Compound	Symmetry	Case	Functional	Remark	Result	experiment
orthorhombic ordered Sn0.25Si0.25Ge0.5	Pmn2_1, orthorhombic	-	PBEsol	-	ΔEf 0.05 eV/atom	-
γ-NOTa(110) slab	-	11.1 Å film	PBEsol	-	surface energy 0.93 J m-2	-
orthorhombic GeSiTi(010) slab	Fdd2, orthorhombic	8.6 Å film	LDA	-	WF 4.09 eV	-
hexagonal PbSe2Ta(11-20) slab	P-6m2, hexagonal	5.1 Å film	PBEsol	-	avg. NN distance rNN 2.643 Å; distance between the top and bottom atomic planes of the slab 3.823 Å; shortest interatomic distance 2.490 Å	-
Al5P3As2	Imm2	(100) surface, 5.9 Å film	vdW-DF-cx	-	electron affinity χ 5.19 eV	-
monoclinic GeSi4Sn	Cm, monoclinic	In_Si defect (site 3 of 8), 1 in 24	r2SCAN	-	a-axis length 11.23 Å; b-axis length 3.969 Å; lattice constant c 13.35 Å; average distance from the impurity site to the 4 nearest atoms 2.628 Å; relative change in volume per atom 1.249 %	-
trigonal Al2Ga3N6Sc	P31m, trigonal	Pb_Ga defect, 16.7% Pb	HSE06	-	theoretical largest spacing between adjacent energy levels near the Fermi level 1.163 eV; theoretical energy separation between the highest filled and lowest empty states 0.502 eV; M_tot per cell 0.996 μB; largest local magnetic moment (spin contribution) 0.169 μB	-
rhombohedral NbPS2Sc	R3m, rhombohedral	two-dimensional (2D) nanosheet, 3 layers	PBE+D3(BJ)	-	density of electronic states g(E) within roughly 0.2 eV on either side of the Fermi level 0.439 states/eV per atom	-
beta-divanadium hydride	C2/m, monoclinic	Cr_V defect, 1 in 24	r²SCAN+rVV10	-	density of electronic states g(E) within roughly 0.4 eV on either side of the Fermi level 0.610 states/eV per atom	-
cubic ordered Zn0.75Cd0.25Se	P-43m, cubic	-	PBEsol	-	atomic volume 23.7 Å³/atom	-
SrYCoO4	I4mm	(100) surface, 7.4 Å film	r²SCAN+rVV10	-	electron affinity χ 3.14 eV	-
rock-salt SnSe	Fm-3m	(001) surface, 12.1 Å film	r2SCAN	-	electron affinity χ 3.57 eV	SnSe (orthorhombic (GeS-type, Pnma)): electron affinity 4.03 eV ((100) face, photoemission plus optical absorption)
In5GaN6	P31m	Mg substituting for In (site 2 of 2), 1 in 15	PBEsol	-	substitution energy E_sub -0.14 eV	-
InGaN2	Cm	(010) surface, 6.7 Å film	PBEsol	-	ionisation energy 5.55 eV	-
monoclinic Al5Mo	C2/c, monoclinic	Sn_Al defect (next to 10 Al and 2 Mo), 1 in 30	r2SCAN	-	substitution energy E_sub 1.63 eV	-
GaAlO3	R32	neutral Al vacancy, 40-atom cell, from the pure elements	r2SCAN	-	energy of formation 12.91 eV	-
orthorhombic NbO4Ti(100) slab	Cmmm, orthorhombic	9.9 Å film	r2SCAN	-	density of electronic states g(E) within roughly 0.2 eV on either side of the Fermi level 0.369 states/eV per atom	-
monoclinic ordered GeSe0.5Te0.5	P2_1/m, monoclinic	two-dimensional (2D) nanosheet, 1 layer	PBEsol	doubtful: it includes the strain energy of another functional's geometry	ΔEf -0.06 eV/atom	-
InGaPSb	P3m1	-	PBEsol	-	a-axis length 4.225 Å; lattice constant c 6.959 Å; calculated density 5.205 g/cc; avg. NN distance rNN 2.482 Å; shortest interatomic distance 2.369 Å	-
Hf2ZrTiO8	P1	-	r²SCAN+rVV10	-	theoretical band-gap energy 3.32 eV	-
gray As	R-3m	sheet, 1 layer	PBE+D3(BJ)	-	cleavage energy Ecl 0.62 J m-2	-
rhombohedral ordered CdS0.5Se0.5	R-3m, rhombohedral	V_S^0 defect, 28-atom cell, from the pure elements	LDA	doubtful: it includes the strain energy of another functional's geometry	energy of formation 2.15 eV	-
orthorhombic CdSSeZn	Pmm2, orthorhombic	under +0.75% of biaxial strain in the (100) plane ({100} on the underlying tetragonal axes)	r2SCAN	-	theoretical largest spacing between adjacent energy levels near the Fermi level 1.439 eV; theoretical energy separation between the highest filled and lowest empty states 1.439 eV	Cd0.5Zn0.5S0.5Se0.5 (wurtzite, P63mc): band gap 2.43 eV (film, 300 K, optical transmission)
InSbTe3	-	two-dimensional (2D) nanosheet	LDA	doubtful	ionisation energy 5.01 eV	-